1. TaWAl$_{10}$ (P312, #149): GGA-PBE formation energy -0.17 eV/atom
2. InAlP$_2$ (F$\bar{4}$3m, #216): GGA-PBEsol mean electron effective mass 0.27 m_e
3. Li$_2$CuW$_2$O$_8$ (P$\bar{1}$, #2), +3% uniaxial strain along [100]: PBE+U net magnetic moment 0.08 μB/atom
4. RhFe$_4$ (R$\bar{3}$m, #166): PET-OMat-S (machine-learned potential) bulk modulus 122 GPa
5. SiGe (P1, #1), at 10 GPa: AM05 volume 17.3 Å³/atom
6. Zn$_4$S$_3$Se (P3m1, #156), +1.5% biaxial strain in the (11-20) plane, other dimensions held: GGA-PBEsol energy relative to the unstrained cell 4.458 meV/atom, mean in-plane stress, positive in tension 2.494 GPa
7. In$_3$Al$_4$P$_5$As$_2$ (Cm, #8): PET-MAD-S 1.6+D3(BJ) (machine-learned potential) bulk modulus 72 GPa
8. argutite (GeO$_2$), +2% biaxial strain in the (100) plane, other dimensions held: GGA-PBEsol mean electron effective mass 0.19 m_e
9. Sr$_2$TiSnO$_6$ (P4/mmm, #123): r²SCAN (remark: doubtful: it includes the strain energy of another functional's geometry) formation energy -2.99 eV/atom
10. CrMoO$_6$, two-dimensional crystal: rVV10 (remark: doubtful) ionization energy 8.85 eV
11. TaSbO$_5$ (I4mm, #107): CHGNet 0.3.0 (machine-learned potential) bulk modulus 115 GPa
12. GeSi5N8 (Pm), -3% biaxial strain in the (010) plane: GFN1-xTB (tight binding) volume 11.1 Å³/atom
13. ZrPtGe (F$\bar{4}$3m, #216): PW91 volume 20.0 Å³/atom; vs observed: ZrPtGe (Pnma): volume 16.91 Å³/atom (295 K, diffraction)
14. TaP (I41md), -4.5% uniaxial strain along [100]: GGA-PBE volume 15.6 Å³/atom
15. SnSSe, two-dimensional crystal, -2.4% uniaxial strain along a shortest lattice vector: r²SCAN mean electron effective mass 0.34 m_e
16. MgYLuO$_4$ (I4mm, #107): MS2 (remark: doubtful: it includes the strain energy of another functional's geometry) formation energy -3.12 eV/atom
17. Zr$_2$CTe (P6$_3$/mmc, #194): SevenNet-0 (machine-learned potential) lowest optical phonon at the zone centre (negative if imaginary) 65.56 cm⁻¹
18. Ge$_3$Si$_3$N$_8$ (R$\bar{3}$m, #166): GGA-PBE volume 9.3 Å³/atom
19. LaLuSc$_2$O$_6$ (P$\bar{3}$m1, #164), -0.5% biaxial strain in the (0001) plane: LAK mean electron effective mass 0.93 m_e
20. Ba$_2$TiSnO$_6$ (P4mm, #99), +1% biaxial strain in the (001) plane: rigid-ion Morse (force field) (remark: doubtful) energy relative to the unstrained cell 2.117 meV/atom, mean in-plane stress, positive in tension 2.481 GPa
21. Hf2ZrO6 (I4/mmm), at 12 GPa: GGA-PBEsol mean electron effective mass 0.83 m_e
22. cubic ZrO2 (Fm-3m), at 12 GPa: GGA-PBEsol volume 10.4 Å³/atom; vs observed: ZrO2 (Fm-3m) at ambient pressure: volume 11.34 Å³/atom (diffraction)
23. Al$_3$Ag (Pm$\bar{3}$m, #221): EAM (force field) bulk modulus 96 GPa
24. Ti$_3$VO$_6$ (Pm, #6), -2% uniaxial strain along [010]: PET-OMat-S (machine-learned potential) (remark: doubtful: it relaxed to a cell whose proportions differ from the given one's by over 8%) volume 11.4 Å³/atom